First-principles data

| crystal | space group | system | theory | remark | V/N [Å3/atom] | lab value |
|---|---|---|---|---|---|---|
| Ti₂CGe MAX phase | - | 12 GPa | GGA-PBEsol | - | 12.2 | - |
| orthorhombic FeSe₂ | - | - | GGA-PBEsol | - | 15.9 | volume = 16.52 Å³/atom (198 K, diffraction) |
| C15 CaAl₂ | Fd3̄m, cubic | - | vdW-DF-C09 | - | 21.0 | volume = 21.49 Å³/atom (diffraction) |
| NiAs-type PtSn | P63/mmc | - | GGA-PBEsol | - | 20.0 | volume = 19.91 Å³/atom (diffraction) |
| trigonal SrMg₂N₂ | P3̄m1, trigonal | - | PBE+D3 | - | 14.7 | - |
| rock-salt ScS | Fm3̄m, cubic | - | r²SCAN | - | 17.7 | volume = 17.23 Å³/atom (diffraction) |
| rock-salt CsCl | Fm3̄m, cubic | - | LDA | - | 38.0 | volume = 43.24 Å³/atom (diffraction) |
| rock-salt ZnO | Fm-3m | - | PBEsol+D3(BJ) | - | 9.5 | ZnO (P63mc): volume = 11.90 Å³/atom (293 K, diffraction) |
| B2 CoAl | Pm-3m | - | RPBE | - | 11.8 | - |
| Li2O | Fm-3m | - | GGA-PBE | - | 8.6 | volume = 8.19 Å³/atom (diffraction) |
| zinc-blende CdSe | - | - | r²SCAN | - | 28.9 | CdSe (P63mc): volume = 28.05 Å³/atom (diffraction) |
| cubic NbO | Pm3̄m, cubic | - | LDA | - | 12.0 | volume = 12.44 Å³/atom (diffraction) |
| tetragonal Al₂BP₃ | I4̄m2, tetragonal | +1% [100] uniaxial strain | GGA-PBEsol | - | 17.3 | - |
| L10 AuCu | P4/mmm | - | EAM (force field) | doubtful: it relaxed to a cell whose proportions differ from the given one's by over 8% | 14.1 | volume = 14.39 Å³/atom (diffraction) |
| orthorhombic NiAl₂ | Cmcm, orthorhombic | - | PET-OMAD-S (machine-learned potential) | - | 13.1 | - |
| AuCu3-type YIn3 | Pm-3m | -4.5% biaxial strain in the (001) plane | r²SCAN | - | 23.3 | unstrained YIn3 (Pm-3m): volume = 24.33 Å³/atom (diffraction) |